At the r2SCAN level, triclinic Hf<sub>7</sub>SrO<sub>15</sub> in P1 shows a calculated bandgap of 4.79 eV.
At the HSE06 level, monoclinic Ti<sub>3</sub>Hf<sub>2</sub>MgN<sub>6</sub> in C2/m shows a calculated bandgap of 0.00 eV.
At the HSE06 level, orthorhombic CrFeZnO<sub>4</sub> in Imma shows a calculated bandgap of 2.68 eV.
At the r2SCAN level, hexagonal GaAuNp in P6<sub>3</sub>/mmc shows a calculated bandgap of 0.00 eV.
At the r2SCAN level, orthorhombic W<sub>2</sub>TaBiO<sub>10</sub> in Amm2 shows a calculated bandgap of 1.20 eV.
At the HSE06 level, cubic MnCu<sub>3</sub>LiSe<sub>4</sub> in P-43m shows a calculated bandgap of 0.00 eV.
At the HSE06 level, tetragonal Fe<sub>2</sub>Sr<sub>3</sub>O<sub>5</sub>Cl<sub>2</sub> in I4/mmm shows a calculated bandgap of 3.66 eV. In the lab, it shows a band gap of 2.2 eV (ellipsometry).
According to r2SCAN, orthorhombic Ir<sub>4</sub>Mg<sub>4</sub>La<sub>3</sub> in Immm has a calculated bandgap of 0.00 eV.
According to r2SCAN+rVV10, Tl4Sn5Sb8Se24 in C2/m has a calculated bandgap of 0.00 eV.
At the HSE06 level, tetragonal CoAg<sub>2</sub>F<sub>6</sub> in P4<sub>2</sub>/mnm shows a calculated bandgap of 0.00 eV.
At the r2SCAN level, Mg3Ni4Ga2 in C2/m shows a calculated bandgap of 0.00 eV.
At the HSE06 level, monoclinic Ta<sub>2</sub>SnTe<sub>4</sub> in P2<sub>1</sub>/c shows a calculated bandgap of 0.07 eV.
At the HSE06 level, rhombohedral Tm<sub>3</sub>ErLi<sub>4</sub>Te<sub>8</sub> in R-3m (remark: 4f levels left out) shows a calculated bandgap of 1.61 eV.
At the HSE06 level, rhombohedral Ta<sub>2</sub>CrSe<sub>2</sub>S<sub>4</sub> in R3m shows a calculated bandgap of 0.00 eV.
At the HSE06 level, monoclinic AgS<sub>2</sub>Cl in C2/m shows a calculated bandgap of 0.88 eV.
According to HSE06, monoclinic VTi<sub>2</sub>Ba<sub>3</sub>O<sub>9</sub> in C2/m has a calculated bandgap of 2.34 eV.
According to r2SCAN+U, monoclinic FeBeGe<sub>2</sub>O<sub>6</sub> in C2/c has a calculated bandgap of 2.25 eV.
According to HSE06, orthorhombic SrLi<sub>2</sub>PH in Cmcm has a calculated bandgap of 2.13 eV.
According to HSE06, orthorhombic Nb<sub>2</sub>SeSBr<sub>2</sub> in Imm2 has a calculated bandgap of 0.88 eV.
At the HSE06 level, monoclinic KCmGeS<sub>4</sub> in P2<sub>1</sub> shows a calculated bandgap of 3.43 eV.
At the HSE06 level, rhombohedral W<sub>3</sub>ZrRb<sub>2</sub>O<sub>12</sub> in R-3m shows a calculated bandgap of 3.96 eV.
According to r2SCAN, orthorhombic Ni<sub>2</sub>ScB<sub>4</sub> in Immm has a calculated bandgap of 0.00 eV.
At the HSE06 level, LiGd2OsO6 in P21/c shows a calculated bandgap of 2.61 eV.
At the HSE06 level, monoclinic Al<sub>5</sub>AgSe<sub>8</sub> in C2 shows a calculated bandgap of 2.19 eV.